Simulation summary

PET-OMat-S (machine-learned potential) gives NbWMo2 in Cmm2, #35 (-3% strain applied along the [100] axis) an energy relative to the unstrained cell of 15.88 meV/atom and a uniaxial stress, positive in tension of -10.46 GPa.
HSEsol gives zinc-blende SiGe in F-43m a calculated smallest direct gap of 2.438 eV.
DFT (PBE) predicts that ZrTaC2 in P4/mmm, #123 has a formation energy of -0.8 eV per atom.
BLYP gives HfNbC2 in Imma, #74 (remark: doubtful: it includes the strain energy of another functional's geometry) an energy relative to the R-3m order of 6.408 meV/atom.
GLLB-SC gives 2H-copper indium oxide in P63/mmc, #194 a calculated band gap of 1.6 eV.
DFT (LDA) predicts that Ru in Im-3m has a density of states within about 0.2 eV of the Fermi level of 1.815 states/eV per atom and a mean Fermi velocity of 3.923 10⁵ m/s.
DFT (PBE) gives Ti2CoNiGe2 in Pmn21, #31 a volume of 14 Å³ per atom.
GFN1-xTB (tight binding) gives GeSiC2 in R3m, #160 (under 2 GPa pressure) a calculated band gap of 0.0 eV.
vdW-DF-cx gives InAl5N6 in Cm, #8 (+2.4% biaxial strain in (100), no Poisson relaxation) a mean electron effective mass of 0.28 electron masses.
PBE+D3(BJ) gives W3MoS8 in P-6m2 (-1.2% uniaxial strain along [0001]) a volume of 17 Å³ per atom.
GW (G₀W₀@PBE) predicts that Al2PSb in P-4m2, #115 (-1.2% strain applied along the [100] axis) has a calculated smallest direct gap of 1.173 eV.
DFT (PBE) gives GaInN2 in P3m1, #156 a calculated band gap of 0.2 eV. Measurements on In0.5Ga0.5N (alloy, wurtzite, P63mc) find a band gap of 1.75 eV (film, 295 K, optical absorption).
DFT (PBEsol) gives Mn9InGa2 in P-62m, #189 (+2% biaxial strain in (0001), no Poisson relaxation) (remark: doubtful) a mean distance to the nearest neighbour of 2.470 Å, a shortest distance from In to its first shell of neighbours of 2.653 Å and a longest distance from In to its first shell of neighbours of 2.679 Å.
DFT (PBE) predicts that BiVTe4 in C2/m, #12 has a net magnetic moment of 0.2 μB per atom.
LAK predicts that Zn3GeO4 in R3m, #160 (under biaxial strain of +1% in the (0001) plane) has a calculated smallest direct gap of 1.240 eV.
PBE+D3(BJ) gives HgZnS2 in P3m1, #156 (under biaxial strain of -1% in the (10-10) plane) a lowest optical phonon at the zone centre (negative if imaginary) of 20.47 cm⁻¹.
DFT (PBEsol) predicts that ZnSiO3 (zinc metasilicate) in Cm, #8 (-2% strain applied along the [001] axis) has a volume of 10 Å³ per atom. Experiment gives unstrained ZnSiO3 (C2/c) a volume of 11.05 Å³/atom (diffraction).
DFT (PBEsol) predicts that WNi in P4/mmm, #123 has an elastic Debye temperature of 387.9 K.
PET-OMat-S (machine-learned potential) predicts that ScFeRh in Imma, #74 (under biaxial strain of +3% in the (001) plane) has a volume of 16 Å³ per atom.
PBE+D3(BJ) gives SbGaSe2Te in R3m a volume of 26 Å³ per atom.
SCAN predicts that MgAl2 in Fd-3m, #227 has a calculated band gap of 0.0 eV.
MACE-MPA-0 (machine-learned potential) gives MnNiGa2 in Fm-3m a formation energy of -0.2 eV per atom.
WC gives γ-vanadium dihydride a density of states within about 0.2 eV of the Fermi level of 0.478 states/eV per atom and a mean Fermi velocity of 3.421 10⁵ m/s.
GFN1-xTB (tight binding) gives BiSe in P63mc a volume of 27 Å³ per atom. As measured, BiSe (Fm-3m) has a volume of 26.87 Å³/atom (diffraction).